Calculated properties

anatase (TiO₂), +1.2% strain applied along the [001] axis
functional: Buckingham (force field)
mean atomic volume: 11.4 A^3/atom
expt.: unstrained TiO2 (I41/amd): volume 11.36 Å³/atom (diffraction)

monoclinic SnSiGe in Cm, (100) biaxial strain, ε = +1.6%
functional: DFT-PBE
mean atomic volume: 27.0 A^3/atom

tetragonal LiSbZr₂O₆ in P4/mmm
functional: DFT-PBE
mean atomic volume: 13.9 A^3/atom

CuAlCl4 in P2/m, +2.4% uniaxial strain along [100]
functional: PBE+D3(BJ)
mean atomic volume: 21.1 A^3/atom
expt.: unstrained CuAlCl4 (Pna21): volume 25.06 Å³/atom (293 K, diffraction)

trigonal ZrWS₃Se in P3m1
functional: GFN1-xTB (tight binding)
remark: doubtful: it relaxed to a cell whose proportions differ from the given one's by over 8%
mean atomic volume: 19.6 A^3/atom

trigonal Ga₈As₇P in P3m1
functional: DFT-PBEsol
mean atomic volume: 22.3 A^3/atom

monoclinic InSe, (010) biaxial strain, ε = +1.5%
functional: PBE+D3
remark: doubtful: it relaxed to a cell whose proportions differ from the given one's by over 8%
mean atomic volume: 28.6 A^3/atom

elpasolite LaLiCs₂Cl₆, at a pressure of 1.5 GPa
functional: PET-MAD-S 1.6+D3(BJ) (machine-learned potential)
mean atomic volume: 28.3 A^3/atom

rhombohedral B₆P in R3̄m
functional: PET-OMAD-S (machine-learned potential)
mean atomic volume: 8.7 A^3/atom

LiMnVO4 in Cmcm
functional: PBE+U
mean atomic volume: 11.8 A^3/atom
expt.: volume 11.45 Å³/atom (297 K, diffraction)

monoclinic Bi₄O₃Se₃ in C2
functional: PBE+D3(BJ)
mean atomic volume: 22.7 A^3/atom

rhombohedral AlFeBi₂O₆ in R3
functional: DFT-PBEsol
remark: not the ground state
mean atomic volume: 11.7 A^3/atom

hexagonal Fe₆LuGe₃Si₃ in P6̄m2, FM
functional: DFT-PBEsol
mean atomic volume: 12.7 A^3/atom

rhombohedral Co₄CaO₈ in R3̄m, +2% strain applied along the [0001] axis
functional: PET-OMat-S (machine-learned potential)
mean atomic volume: 11.9 A^3/atom

InAlAsSb in Pmm2
functional: DFT-PBEsol
mean atomic volume: 28.5 A^3/atom

tetragonal WZrSe₅ in I4mm, at a pressure of 6 GPa
functional: MACE-MPA-0 (machine-learned potential)
mean atomic volume: 26.5 A^3/atom

monoclinic Si₃Ge₅ in Cm
functional: PET-OMAD-S (machine-learned potential)
mean atomic volume: 21.6 A^3/atom

InGa2AlP4 in Cm, at 1.5 GPa
functional: GFN1-xTB (tight binding)
mean atomic volume: 22.4 A^3/atom

rhombohedral ZrMgO₃ in R3c
functional: rigid-ion Morse (force field)
mean atomic volume: 11.7 A^3/atom

L12 FeNi₃ in Pm3̄m
functional: TPSS
mean atomic volume: 10.7 A^3/atom
expt.: volume 11.14 Å³/atom (diffraction)

trigonal AlGaN₂ in P3m1
functional: PET-MAD-S 1.6+D3(BJ) (machine-learned potential)
mean atomic volume: 10.8 A^3/atom

tetragonal Sn₂MnSr in I4/mmm
functional: MACE-MPA-0 (machine-learned potential)
remark: not the ground state
mean atomic volume: 28.6 A^3/atom

VNiAs in Pnma
functional: DFT-PBE
mean atomic volume: 13.1 A^3/atom

Mn2Sb2O5 in P-3m1, at 3 GPa
functional: rev-vdW-DF2
mean atomic volume: 13.1 A^3/atom